DFT results

rhombohedral ZnNi4 [R-3m, No. 166], neutral Zn vacancy, in the nickel-rich limit, using a cell of 35 atoms | DFT (PBEsol) | ΔE_f: 0.7 eV
CdZnO2 [Pna21], (010) surface, 3.4 Å film | DFT (PBEsol) (remark: doubtful: this method may have relaxed the cell to another structure than the given one) | electron affinity χ: 4.5 eV
monoclinic HgAu2SiSSe3 [Cm, No. 8] | PET-OMat-S (machine-learned potential) (remark: doubtful: it relaxed to a cell whose proportions differ from the given one's by over 8%) | ΔH_f: -0.2 eV/atom
zinc-blende boron monophosphide [F-43m, No. 216] | MACE-MPA-0+D3(BJ) (machine-learned potential) | cell volume per atom: 11 Å³ per atom; vs expt.: volume 11.77 Å³/atom (diffraction)
Mg5ZnGa6 [Immm], Al substituting for Mg (site 1 of 3), 1 in 15 | DFT-LDA | DOS near E_F (about ±0.4 eV): 0.346 states/eV per atom
hexagonal AlAuV4C2 [P-6m2, No. 187], neutral Al vacancy, 32 atoms per supercell, pure elements as reference | DFT (PBEsol) | ΔE_f: 3.1 eV
tetragonal Ni2PdTi2 [P4/mbm, No. 127] | TM (remark: doubtful: it includes the strain energy of another functional's geometry) | ΔH_f: -0.5 eV/atom
(11-20) rhombohedral AlGaSe3 surface [R3c, No. 161], t_film = 12.9 Å | DFT (r2SCAN) (remark: doubtful: it includes the strain energy of another functional's geometry) | E_surf: 0.3 J/m²
orthorhombic ZnPdHf2Ge2 [Pmc21, No. 26], Zn-site Al, on 1 of 4 sublattice sites | DFT (r2SCAN) | DOS near E_F (about ±0.4 eV): 0.483 states/eV per atom
(100) tetragonal ZrCo2Ge2 surface [I4/mmm, No. 139], t_film = 5.7 Å | HISS+SOC (remark: doubtful: the cells may be in different spin or electronic states, so their differences needn't come from the stated change) | DOS near E_F (about ±0.2 eV): 0.511 states/eV per atom
Ba2In [Pnma], (010) surface, 8.8 Å film | DFT (PBEsol) | work function Φ: 2.7 eV
rhombohedral CaSrNI [R-3m, No. 166] | hybrid DFT (HSE06) | ΔH_f: -1.2 eV/atom
(11-20) hexagonal PbFrCO3F surface [P-6m2, No. 187], t_film = 13.5 Å | DFT (PBEsol) (remark: doubtful: the cells may differ in a second way, such as a distortion that only some of them made, so their differences needn't come from the stated change) | calculated E_g: 3.3 eV
trigonal Au3Pt2Y3 [P31m, No. 157] | HISS | DOS near E_F (about ±0.4 eV): 0.449 states/eV per atom
(311) fluorite neptunium(IV) oxide surface, t_film = 8.0 Å | HLE16 | net magnetization: 1.0 μB per atom
monoclinic AgSbSe3 [C2/m, No. 12], neutral Sb vacancy, 30 atoms/cell | DFT (PBEsol) | DOS near E_F (about ±0.4 eV): 0.461 states/eV per atom
tetragonal Cd5Pd4 [I4/mmm, No. 139] | MS-PBEl (remark: doubtful: it includes the strain energy of another functional's geometry) | ΔH_f: -0.3 eV/atom
rhombohedral Pd3MoSe8 [R-3, No. 148] | SevenNet-l3i5 (machine-learned potential) | polycrystalline transverse sound velocity: 1.468 km s⁻¹ | Debye temperature from elastic constants: 181.7 K
monoclinic ordered Sn0.5Ge6.5C [Cm, No. 8], Ge-site As (site 1 of 13), on 1 of 39 sublattice sites | hybrid DFT (HSE06) | DOS near E_F (about ±0.4 eV): 0.145 states/eV per atom
tetragonal Sr2Ba2SO3 [I4/mmm, No. 139] | hybrid DFT (HSE06) | cell volume per atom: 23 Å³ per atom
monoclinic ordered Sc0.25In0.25Ga0.5N [C2/m, No. 12], Ga-site Si, on 1 of 8 sublattice sites | DFT (r2SCAN) | calculated largest gap near E_F: 1.929 eV | calculated E_LUMO − E_HOMO: 0.000 eV
pyrite-type SnO2 [Pa-3], Pb substituting for Sn, 1 in 8 | hybrid DFT (HSE06) | calculated largest gap near E_F: 2.166 eV | calculated E_LUMO − E_HOMO: 2.166 eV; vs expt.: undoped SnO2 (phase not stated): band gap 3.6 eV (macroscopic bulk)
cubic TaHfBa2O6 [Fm-3m, No. 225] | r²SCAN+SOC (remark: doubtful) | DOS near E_F (about ±0.4 eV): 0.196 states/eV per atom
tetragonal CuBa2Ge2O7 [P-421m, No. 113] | vdW-DF2 | net magnetization: 0.1 μB per atom
monoclinic NiPdTaTe3 [P21/m, No. 11], two-dimensional crystal, 1L | DFT (r2SCAN) | work function Φ: 4.7 eV
(100) tetragonal Ga2Pd7Sc surface [I4/mmm, No. 139], t_film = 8.0 Å | HISS | DOS near E_F (about ±0.2 eV): 0.239 states/eV per atom
triclinic Al11FeLa [P-1, No. 2], neutral La self-interstitial, 26 atoms/cell | r²SCAN+SOC | DOS near E_F (about ±0.4 eV): 0.480 states/eV per atom
Nb3CN2 [Cmc21], neutral N-on-C antisite, 24-atom cell | DFT (r2SCAN) | DOS near E_F (about ±0.4 eV): 0.314 states/eV per atom
CsMnTe2 [P-1], neutral Te vacancy (8-fold site), 32-atom cell | DFT (PBEsol) (remark: doubtful: the moment doesn't fit the electron count, so bands are partly filled on this k-mesh) | total spin moment per cell: 1.533 μB | largest single-site spin moment (m_max): 3.828 μB
IrRh2Co2Ni3 [Fmmm] | DFT (r2SCAN) | DOS near E_F (about ±0.4 eV): 0.950 states/eV per atom | degree of spin polarisation around E_F: -33.26 % | largest single-site spin moment (m_max): 2.141 μB | ΔH_mix relative to IrRh2Ni5 (I4/mmm) and IrRh2Co5 (I4/mmm): -25.41 meV atom⁻¹
(110) monoclinic Zn2CdRb2O4 surface [C2/m, No. 12], t_film = 13.1 Å | hybrid DFT (HSE06) | ionization potential: 4.7 eV
rhombohedral CoSc7Cl12 [R-3, No. 148], Sc-site Ca (next to 5 Cl and 1 Co), on 1 of 14 sublattice sites | hybrid DFT (HSE06) | ΔE_sub: -0.1 eV